{"formula": "hexagonal close-packed Zr", "lab value": "shear modulus = 35.9 GPa, Young's modulus = 99 GPa (hcp, polycrystal, commercially pure grade 702, may contain Hf), Poisson's ratio = 0.33 (298 K, crystal bar), C11 = 144 GPa, C12 = 72.8 GPa (hcp, single crystal, 298 K), C13 = 65.3 GPa (single crystal, 298 K)", "xc": "SCAN", "shear modulus (isotropic average) [GPa]": 38.0, "aggregate Young's modulus [GPa]": 101, "Poisson's ratio of a randomly oriented polycrystal": 0.323, "c11 [GPa]": 151, "c12 [GPa]": 62.6, "c13 [GPa]": 66.1}
{"formula": "orthorhombic perovskite NdScO3", "xc": "optB88-vdW", "shear modulus (isotropic average) [GPa]": 84.8, "aggregate Young's modulus [GPa]": 218, "Poisson's ratio of a randomly oriented polycrystal": 0.283, "c11 [GPa]": 276, "c12 [GPa]": 111, "c13 [GPa]": 126}
{"formula": "alpha-As2Te3", "sg": "C2/m", "xc": "GGA-PBEsol", "shear modulus (isotropic average) [GPa]": 22.6, "aggregate Young's modulus [GPa]": 54.6, "Poisson's ratio of a randomly oriented polycrystal": 0.207, "c11 [GPa]": 47.9, "c12 [GPa]": 9.7, "c13 [GPa]": 10.8}
{"formula": "chalcopyrite CdSiP2", "xc": "HSEsol", "shear modulus (isotropic average) [GPa]": 44.6, "aggregate Young's modulus [GPa]": 115, "Poisson's ratio of a randomly oriented polycrystal": 0.286, "c11 [GPa]": 135, "c12 [GPa]": 64.7, "c13 [GPa]": 71.4}
{"formula": "tistarite (Ti2O3)", "lab value": "shear modulus = 94.5 GPa, Poisson's ratio = 0.302 (α-Al2O3 type, 296 K, Hill average of single-crystal constants, ultrasonic pulse)", "xc": "revPBE+D3", "shear modulus (isotropic average) [GPa]": 88.0, "aggregate Young's modulus [GPa]": 233, "Poisson's ratio of a randomly oriented polycrystal": 0.326, "c11 [GPa]": 342, "c12 [GPa]": 167, "c13 [GPa]": 170}
{"formula": "stibnite Sb2S3", "sg": "Pnma", "xc": "optB86b-vdW", "shear modulus (isotropic average) [GPa]": 17.2, "aggregate Young's modulus [GPa]": 43.6, "Poisson's ratio of a randomly oriented polycrystal": 0.265, "c11 [GPa]": 36.3, "c12 [GPa]": 18.0, "c13 [GPa]": 15.0}
{"formula": "CuAl2-type Zr2Ni", "lab value": "C11 = 154.77 GPa (single crystal, 293 K), C12 = 128.2 GPa (single crystal, 293 K), C13 = 85.7 GPa (single crystal, 293 K); Zr2Ni (I4/mcm): Young's modulus = 76.82 GPa (polycrystal, film, nanoindentation)", "xc": "MS2", "shear modulus (isotropic average) [GPa]": 23.5, "aggregate Young's modulus [GPa]": 66.4, "Poisson's ratio of a randomly oriented polycrystal": 0.412, "c11 [GPa]": 174, "c12 [GPa]": 136, "c13 [GPa]": 88.5}
{"formula": "zircon DyVO4", "lab value": "C11 = 242 GPa (tetragonal I4_1/amd, 298 K, Brillouin scattering), C12 = 50 GPa", "xc": "r²SCAN", "shear modulus (isotropic average) [GPa]": 54.6, "aggregate Young's modulus [GPa]": 146, "Poisson's ratio of a randomly oriented polycrystal": 0.333, "c11 [GPa]": 265, "c12 [GPa]": 50.9, "c13 [GPa]": 90.9}
{"formula": "NH4Cl phase III", "xc": "MS2", "shear modulus (isotropic average) [GPa]": 13.8, "aggregate Young's modulus [GPa]": 35.0, "Poisson's ratio of a randomly oriented polycrystal": 0.274, "c11 [GPa]": 47.2, "c12 [GPa]": 15.1, "c13 [GPa]": 15.1}
{"formula": "palmierite-type Sr3(PO4)2", "xc": "optB86b-vdW", "shear modulus (isotropic average) [GPa]": 49.7, "aggregate Young's modulus [GPa]": 127, "Poisson's ratio of a randomly oriented polycrystal": 0.278, "c11 [GPa]": 157, "c12 [GPa]": 63.1, "c13 [GPa]": 54.6}
{"formula": "B1 CaO", "lab value": "shear modulus = 80.59 GPa (lime, 298 K), Young's modulus = 181 GPa (polycrystal, 273 K), Poisson's ratio = 0.21 (polycrystal, 298 K), C11 = 224 GPa (cubic), C12 = 60 GPa", "xc": "r2SCAN+D3", "shear modulus (isotropic average) [GPa]": 84.6, "aggregate Young's modulus [GPa]": 206, "Poisson's ratio of a randomly oriented polycrystal": 0.216, "c11 [GPa]": 244, "c12 [GPa]": 59.0, "c13 [GPa]": 59.0}
{"formula": "YNi2B2C", "sg": "I4/mmm", "lab value": "C11 = 279.4 GPa (77 K, ultrasonic phase method), C12 = 145 GPa (single crystal, 300 K, ultrasonic time of flight), C13 = 125 GPa (single crystal, 300 K, resonant ultrasound spectroscopy)", "xc": "B3LYP", "shear modulus (isotropic average) [GPa]": 70.1, "aggregate Young's modulus [GPa]": 186, "Poisson's ratio of a randomly oriented polycrystal": 0.325, "c11 [GPa]": 272, "c12 [GPa]": 128, "c13 [GPa]": 139}
{"formula": "cohenite (Fe3C)", "lab value": "shear modulus = 74 GPa (laser ultrasonics at room temperature), Young's modulus = 196 GPa (cementite, polycrystal), Poisson's ratio = 0.301 (laser ultrasonics at room temperature)", "xc": "rVV10", "shear modulus (isotropic average) [GPa]": 64.1, "aggregate Young's modulus [GPa]": 174, "Poisson's ratio of a randomly oriented polycrystal": 0.358, "c11 [GPa]": 352, "c12 [GPa]": 155, "c13 [GPa]": 123}
{"formula": "ErPdBi", "sg": "F-43m", "lab value": "Young's modulus = 110 GPa (half-Heusler, polycrystal, spark plasma sintered, PEM)", "xc": "optB86b-vdW", "shear modulus (isotropic average) [GPa]": 39.9, "aggregate Young's modulus [GPa]": 104, "Poisson's ratio of a randomly oriented polycrystal": 0.304, "c11 [GPa]": 138, "c12 [GPa]": 63.8, "c13 [GPa]": 63.8}
{"formula": "Ti5Si3", "sg": "P63/mcm", "lab value": "shear modulus = 96 GPa (single crystal, Hill average of elastic constants measured by resonance), Young's modulus = 268 GPa (nanoindentation), Poisson's ratio = 0.22 (hexagonal D88 (Mn5Si3 type), single crystal, derived from measured single-crystal elastic constants), C11 = 285 GPa (hexagonal Ti5Si3, 298 K), C12 = 106 GPa (single crystal, rectangular parallelepiped resonance), C13 = 53 GPa", "xc": "optB86b-vdW", "shear modulus (isotropic average) [GPa]": 94.8, "aggregate Young's modulus [GPa]": 233, "Poisson's ratio of a randomly oriented polycrystal": 0.230, "c11 [GPa]": 286, "c12 [GPa]": 116, "c13 [GPa]": 56.4}
{"formula": "cubic Hf3N4", "xc": "r2SCAN+D4", "shear modulus (isotropic average) [GPa]": 123, "aggregate Young's modulus [GPa]": 311, "Poisson's ratio of a randomly oriented polycrystal": 0.267, "c11 [GPa]": 416, "c12 [GPa]": 127, "c13 [GPa]": 127}